| compound | space group | system | method | remark | result | experiment |
|---|---|---|---|---|---|---|
| Al3 Ni3 Ru1 Ti1 | Amm2, no. 38 | +1.6% uniaxial strain along [100] | r²SCAN | - | DOS within ~0.2 eV of E$_F$ 0.590 states/eV per atom; total energy per atom referenced to zero strain 2.286 meV per atom; longitudinal stress in uniaxial tension (+) or compression (−) 4.026 GPa | - |
| rock-salt PuSb | - | - | r²SCAN | - | DOS within ~0.2 eV of E$_F$ 2.569 states/eV per atom; mean Fermi speed 1.075 10⁵ m/s; electron spin polarization in an energy window around E$_F$ 96.49 %; highest spin magnetic moment among all atomic sites 4.981 μB | ordered moment = 0.75 μB (for Pu, at a low temperature, by neutron diffraction, on a single crystal) |
| N1 Ni1 V3 | Pm$\bar{3}$m, no. 221 | on the lattice of V3PtN | PBEsol | - | DOS within ~0.2 eV of E$_F$ 1.022 states/eV per atom; polycrystalline shear modulus in the Voigt-Reuss-Hill approximation 93.40 GPa; isotropic Young's modulus in the Voigt–Reuss–Hill (VRH) scheme 243.2 GPa; elastic constant C$_{11}$ 373.5 GPa; elastic constant C$_{12}$ 120.0 GPa; elastic constant C$_{44}$ 76.01 GPa | - |
| As1 Ga2 In2 Sb3 | R$\bar{3}$m, no. 166 | on the lattice of In2Ga2PSb3 | optPBE-vdW | doubtful | DOS within ~0.2 eV of E$_F$ 0.579 states/eV per atom | - |
| C1 Nb2 | P$\bar{3}$m1, no. 164 | +2.25% biaxial strain in the (10-10) plane, other dimensions held | LAK | - | DOS within ~0.2 eV of E$_F$ 0.277 states/eV per atom; mean Fermi speed 3.779 10⁵ m/s | - |
| Te3 Ti2 | R$\bar{3}$, no. 148 | -3% biaxial strain in the (10-10) plane | HSE06 | - | DOS within ~0.2 eV of E$_F$ 0.434 states/eV per atom; total energy per atom referenced to zero strain 17.59 meV per atom; mean in-plane stress σ$_∥$ (positive = tensile) -4.026 GPa | - |
| V2CrMn | Fm-3m | - | SOGGA11 | - | DOS within ~0.2 eV of E$_F$ 0.689 states/eV per atom; mean Fermi speed 3.994 10⁵ m/s; polycrystalline shear modulus in the Voigt-Reuss-Hill approximation 89.15 GPa; isotropic Young's modulus in the Voigt–Reuss–Hill (VRH) scheme 232.6 GPa; elastic constant C$_{11}$ 378.9 GPa; elastic constant C$_{12}$ 108.5 GPa | - |
| Ir3Si2 | P-3m1 | +2% biaxial strain in the (0001) plane | r2SCAN+rVV10 | - | DOS within ~0.2 eV of E$_F$ 0.195 states/eV per atom | - |
| PbCdSnTe3 | Imm2 | - | r²SCAN | - | DOS within ~0.2 eV of E$_F$ 0.108 states/eV per atom | - |
| B2 Fe1 Pt1 | Amm2, no. 38 | on the lattice of FeCoB2 | LDA | - | DOS within ~0.2 eV of E$_F$ 0.523 states/eV per atom; mean Fermi speed 2.790 10⁵ m/s; electron spin polarization in an energy window around E$_F$ -22.49 %; highest spin magnetic moment among all atomic sites 0.328 μB | - |
| YFeIn | C2/m | - | vdW-DF-cx | - | DOS within ~0.2 eV of E$_F$ 0.832 states/eV per atom; electron spin polarization in an energy window around E$_F$ -19.61 %; highest spin magnetic moment among all atomic sites 1.806 μB | - |
| W | Fm-3m | - | PBEsol | - | DOS within ~0.2 eV of E$_F$ 1.273 states/eV per atom; mean Fermi speed 4.819 10⁵ m/s | - |
| Al1 Hf3 | Pm$\bar{3}$n, no. 223 | - | r2SCAN+SOC | - | DOS within ~0.2 eV of E$_F$ 0.902 states/eV per atom | - |
| C1 Ge2 Si5 | P3m1, no. 156 | - | PBEsol | - | DOS within ~0.2 eV of E$_F$ 0.125 states/eV per atom | - |
| Cu1 Hf5 Mn4 | P4/mmm, no. 123 | +2.4% uniaxial strain along [110], other dimensions held | r²SCAN | - | DOS within ~0.2 eV of E$_F$ 0.873 states/eV per atom; electron spin polarization in an energy window around E$_F$ -44.38 %; highest spin magnetic moment among all atomic sites 1.583 μB | - |
| Co2 Mg3 Y2 | C2/m, no. 12 | +1.5% biaxial strain in the (010) plane | r²SCAN | - | DOS within ~0.2 eV of E$_F$ 0.693 states/eV per atom; total energy per atom referenced to zero strain 1.708 meV per atom; mean in-plane stress σ$_∥$ (positive = tensile) 0.856 GPa | - |